Simulation summary

We ran LDA on Si₃C₂Ge (P3m1, No. 156) (8 GPa) and found that its volume is 12.5 Å³/atom.

When CsRbAgAsCl6 (F-43m) is calculated with MACE-MPA-0 (machine-learned potential), the volume is 29.4 Å³/atom.

When TaWMo₂P₄ (Pmm2, No. 25) is calculated with PET-OMAD-S (machine-learned potential), the volume is 14.5 Å³/atom.

We ran PBE on Ta4WVC6 (P3m1) (-1.2% biaxial strain in the (0001) plane) and found that its volume is 10.6 Å³/atom.

We ran PBE on MgGeN₂ (R3m, No. 160) (ε_biax = +2% in the (0001) plane) and found that its volume is 12.7 Å³/atom.

We ran PBEsol on Sn₂CGe (P3m1, No. 156) and found that its volume is 21.7 Å³/atom.

We ran r²SCAN+D3(BJ) on SnCl₄ (P2/c, No. 13) and found that its volume is 26.6 Å³/atom.

We ran PBE on Na2InScO4 (P-3m1) and found that its volume is 15.1 Å³/atom.

When BaCu₂O₂ (I4₁/amd, No. 141) (ε_biax = -3% in the (100) plane) is calculated with CHGNet 0.3.0 (machine-learned potential), the volume is 16.3 Å³/atom. In the lab, unstrained BaCu2O2 (I41/amd) shows a volume of 16.48 Å³/atom (diffraction).

We ran SevenNet-0 (machine-learned potential) on MnSiO₄ (Cmmm, No. 65) (ε_biax = +1% in the (001) plane) and found that its volume is 9.0 Å³/atom.

We ran GFN1-xTB (tight binding) on WMo₂ReS₈ (P6̄m2, No. 187) (uniaxial [112̄0] strain of +2%) and found that its volume is 17.6 Å³/atom.

When Hf₃ZrO₈ (Amm2, No. 38) (uniaxial [001] strain of -1%) is calculated with MACE-MPA-0 (machine-learned potential), the volume is 11.3 Å³/atom.

We ran PBEsol on Cu₂InAlO₄ (C2/m, No. 12) and found that its volume is 11.8 Å³/atom.

We ran GFN1-xTB (tight binding) on 2H-AlP (uniaxial [11̄00] strain of +3%) and found that its volume is 21.8 Å³/atom.

We ran SevenNet-l3i5 (machine-learned potential) on KBiNb₂O₆ (P4/mmm, No. 123) and found that its volume is 13.6 Å³/atom.

When Nd₂Li₃Ag (R3̄m, No. 166) (uniaxial [0001] strain of +3%) is calculated with PBEsol, the volume is 22.4 Å³/atom.

When Sr₃CaF₈ (Pm3̄m, No. 221) is calculated with PBE, the volume is 16.0 Å³/atom.

We ran GFN1-xTB (tight binding) on hexagonal GaP (ε_biax = +0.75% in the (0001) plane) and found that its volume is 22.8 Å³/atom. Experiment gives unstrained GaP (F-43m) a volume of 20.24 Å³/atom (diffraction).

When NbZrGe₂Si₈ (Amm2, No. 38) is calculated with PBEsol, the volume is 16.7 Å³/atom.

When RuPdNi2Ge4 (Pm) is calculated with PBE, the volume is 14.8 Å³/atom.

When Cr3Si-type Nb₃Si (6 GPa) is calculated with PET-OMAD-S (machine-learned potential), the volume is 15.7 Å³/atom. In experiments on Nb3Si (Pm-3m) at ambient pressure, the volume is 18.79 Å³/atom (diffraction).

We ran PET-OMat-S (machine-learned potential) on TaNbC₂ (P6̄m2, No. 187) (ε_biax = -1.2% in the (112̄0) plane) and found that its volume is 11.5 Å³/atom.

When WNbS₃Se (P3m1, No. 156) is calculated with r²SCAN+D3(BJ)-ATM, the volume is 19.5 Å³/atom.

When SnCSi₂O₈ (C2, No. 5) (4 GPa) is calculated with PBE, the volume is 11.6 Å³/atom.

When NaCrF₃ (Cmcm, No. 63) is calculated with PBE, the volume is 12.7 Å³/atom.

When CoFe (Cmm2, No. 35) (ε_biax = +3% in the (010) plane) is calculated with MEAM (force field), the volume is 11.8 Å³/atom. Experiment gives unstrained CoFe (Pm-3m) a volume of 11.66 Å³/atom (diffraction).

When IrCoNi6Si8 (Pm) is calculated with PBEsol, the volume is 12.1 Å³/atom.

When In₂GaAl₃P₆ (P4̄m2, No. 115) is calculated with PBEsol, the volume is 21.9 Å³/atom.

We ran PET-OMAD-S (machine-learned potential) on YNi₂Si₂ (I4/mmm, No. 139) and found that its volume is 14.6 Å³/atom. Experiment gives it a volume of 14.97 Å³/atom (diffraction).

When NaEuZn₂ (P4/mmm, No. 123) (2 GPa) is calculated with PBE, the volume is 23.1 Å³/atom.

When WMoS₂Se₂ (P6̄m2, No. 187) (ε_biax = -1% in the (0001) plane) is calculated with PBE+D3(BJ), the volume is 18.2 Å³/atom.

We ran GFN1-xTB (tight binding) on Si₅Ge₂Sn₃ (Cm, No. 8) and found that its volume is 25.2 Å³/atom.